DFT results

Within DFT (PBEsol), SnGe [P6<sub>3</sub>mc, No. 186] is found to have an E<sub>f</sub> of 0.05 eV per atom.

Within DFT (PBE), Zn<sub>2</sub>As<sub>2</sub>O<sub>7</sub> (zinc pyroarsenate) [C2/m, No. 12] (under biaxial strain of -2.4% in the (010) plane) is found to have an a-axis lattice constant of 6.614 Å, a b-axis length of 8.864 Å, a unit cell dimension c of 4.758 Å, a ρ<sub>calc</sub> of 4.835 g cm⁻³, a nearest-neighbor distance averaged over all atoms of 1.773 Å and a distance from arsenic to the closest atom in its first coordination shell of 1.707 Å.

VSe<sub>2</sub> (vanadium diselenide) [P-3m1, No. 164] (under biaxial strain of +0.75% in the (0001) plane) was studied in PBE+D3(BJ), where its density of electronic states g(E) within roughly 0.4 eV on either side of the Fermi level equals 0.640 states/eV per atom, its largest on-site spin moment equals 0.452 Bohr magnetons, its strain-induced change in total energy equals 0.756 meV/atom and its mean in-plane stress σ<sub>∥</sub> (positive = tensile) equals 0.986 GPa.

Within SevenNet-l3i5 (machine-learned potential), YSi<sub>2</sub>TaO<sub>8</sub> [I-4m2, No. 119] is found to have a cell volume per atom of 11.3 Å^3/atom.

Within DFT (r2SCAN), LaScAl<sub>2</sub>O<sub>6</sub> [P-3m1, No. 164] is found to have a calculated minimum vertical band gap of 4.305 eV.

CSi3 [P-4m2] was studied in DFT (PBEsol), where its cell volume per atom equals 14.6 Å^3/atom.

Al<sub>2</sub>AsSb [R3m, No. 160] was studied in DFT-LDA, where its hole effective mass (harmonic mean over directions) equals 0.233 m0.

Al<sub>2</sub>NP [P3m1, No. 156] was studied in rev-vdW-DF2, where its E<sub>f</sub> equals -0.79 eV per atom.

Within DFT (PBEsol), SnGe<sub>2</sub>S<sub>3</sub> [P-3m1, No. 164] is found to have an elastic constant C<sub>44</sub> of 66.02 GPa, a polycrystalline Poisson's ratio ν (Hill average) of 0.229, an aggregate compressional wave velocity V<sub>P</sub> of 5.120 km/s, a polycrystalline transverse sound velocity of 3.037 km/s and a Debye characteristic temperature from elastic data of 365.8 K.

Within DFT (PBEsol), HfZrCu<sub>2</sub>Si<sub>4</sub> [P4mm, No. 99] (under biaxial strain of -1% in the (001) plane) is found to have a density of electronic states g(E) within roughly 0.2 eV on either side of the Fermi level of 0.383 states/eV per atom.

Within PET-MAD-S 1.6 (machine-learned potential), PtNiGeSi [Pmn2<sub>1</sub>, No. 31] (under biaxial strain of +0.8% in the (100) plane) is found to have a cell volume per atom of 14.4 Å^3/atom.

SnNbS<sub>4</sub> [P3m1, No. 156] (same cell size and shape as SnPtS<sub>4</sub>) was studied in PBE+D3(BJ), where its density of electronic states g(E) within roughly 0.2 eV on either side of the Fermi level equals 0.462 states/eV per atom.

Within MACE-MPA-0 (machine-learned potential), FeSO4 [Pnma] (+3% uniaxial strain along [001]) is found to have a strain-induced change in total energy of 1.932 meV/atom and a stress along the uniaxial loading direction (positive for tension) of 1.615 GPa.

AgTe<sub>2</sub>Se [I4/mmm, No. 139] (ε_[001] = -3%, uniaxial) was studied in DFT (r2SCAN), where its a-axis lattice constant equals 5.868 Å, its unit cell dimension c equals 5.953 Å, its ρ<sub>calc</sub> equals 7.161 g cm⁻³, its nearest-neighbor distance averaged over all atoms equals 2.934 Å, its distance from tellurium to the closest atom in its first coordination shell equals 2.934 Å and its first-shell Te bond distance (max.) equals 2.977 Å.

Within DFT (PBEsol), InB2AlP4 [Amm2] (+2% uniaxial strain along [001], other dimensions held) is found to have a nearest-neighbor distance averaged over all atoms of 2.146 Å, a distance from boron to the closest atom in its first coordination shell of 2.034 Å and a first-shell B bond distance (max.) of 2.099 Å.

Experiment gives Sn (white tin (β, body-centred tetragonal), I41/amd) a density of 7.3 g/cm³. Within DFT (PBEsol), Sn [P63/mmc] (remark: doubtful) is found to have a ρ<sub>calc</sub> of 5.656 g cm⁻³.

An atomically thin sheet of HfSeTe was studied in DFT (r2SCAN), where its valence band maximum below the vacuum level equals 5.01 eV.

V3Fe3C4 [Amm2] was studied in DFT (PBE), where its magnetic moment per atom equals 0.00 μB/atom.

Within DFT-LDA, Cd<sub>2</sub>SeS [P4/mmm, No. 123] (remark: doubtful: it includes the strain energy of another functional's geometry) is found to have an E<sub>f</sub> of -0.49 eV per atom.

Li<sub>3</sub>Os<sub>3</sub>PdO<sub>8</sub> [R-3m, No. 166] was studied in DFT (r2SCAN), where its spin polarisation near the Fermi level equals -87.05 % and its largest on-site spin moment equals 1.149 Bohr magnetons.

Within WC, Na<sub>2</sub>Hf<sub>3</sub>Cl<sub>8</sub> [R3m, No. 160] (remark: doubtful) is found to have an average electron effective mass of 1.07 m0.

GaAlP<sub>2</sub> [P-4m2, No. 115] was studied in DFT (PBEsol), where its a-axis lattice constant equals 3.859 Å, its unit cell dimension c equals 5.450 Å, its ρ<sub>calc</sub> equals 3.246 g cm⁻³, its nearest-neighbor distance averaged over all atoms equals 2.361 Å, its distance from aluminum to the closest atom in its first coordination shell equals 2.363 Å and its first-shell Al bond distance (max.) equals 2.363 Å.

Within PW91, WO3 [P4/nmm] (+1.5% uniaxial strain along [001]) is found to have a strain-induced change in total energy of 1.197 meV/atom and a stress along the uniaxial loading direction (positive for tension) of 1.694 GPa.

In the lab, unstrained Pb3O4 (P42/mbc) shows a = 8.811, c = 6.563 Å and a density of 9.05 g/cm³ (powder). Within DFT (PBEsol), tetragonal red lead (ε_[100] = -1%, uniaxial) is found to have a unit cell dimension c of 6.657 Å, a ρ<sub>calc</sub> of 8.785 g cm⁻³, a nearest-neighbor distance averaged over all atoms of 2.189 Å, a distance from oxygen to the closest atom in its first coordination shell of 2.148 Å, a first-shell O bond distance (max.) of 2.342 Å and a mean lateral strain ε<sub>lat</sub> of 0.484 %.

Within DFT (PBEsol), AgCuO [Cmcm] (+3% biaxial strain in the (100) plane) (remark: doubtful) is found to have an average electron effective mass of 4.55 m0.

CuAu-ordered InGaSb<sub>2</sub> [P-4m2, No. 115] was studied in PET-OMat-S (machine-learned potential), where its G<sub>Hill</sub> equals 21.04 GPa, its VRH Young's modulus equals 53.44 GPa, its elastic constant C<sub>11</sub> equals 70.69 GPa, its elastic constant C<sub>12</sub> equals 16.64 GPa, its elastic constant C<sub>13</sub> equals 29.49 GPa and its elastic constant C<sub>33</sub> equals 56.28 GPa.

Within CHGNet 0.3.0 (machine-learned potential), Ga<sub>2</sub>AlAs<sub>3</sub> [Imm2, No. 44] (under biaxial strain of +1.6% in the (001) plane) (remark: without LO-TO splitting) is found to have a highest optical phonon frequency at Γ of 205 1/cm.

Within DFT (r2SCAN), Ge<sub>2</sub>SeTe [Cm, No. 8] (ε_[010] = +1.5%, uniaxial) is found to have a first-shell Te bond distance (max.) of 3.417 Å and a mean lateral strain ε<sub>lat</sub> of -0.603 %.

Within EAM (force field), Ti<sub>3</sub>MoAl<sub>8</sub> [Imm2, No. 44] is found to have a cell volume per atom of 17.1 Å^3/atom.

Within DFT (PBE), Hf2Zr3VN6 [C2] is found to have a calculated energy gap of 0.00 eV.

In<sub>6</sub>P<sub>4</sub>SbAs [Cm, No. 8] was studied in MACE-MPA-0+D3(BJ) (machine-learned potential), where its incompressibility equals 65 GPa.

Within PBE+D3(BJ), WMoS<sub>3</sub>Te [P3m1, No. 156] (under biaxial strain of +2% in the (0001) plane) is found to have a strain-induced change in total energy of 11.25 meV/atom and a mean in-plane stress σ<sub>∥</sub> (positive = tensile) of 4.762 GPa.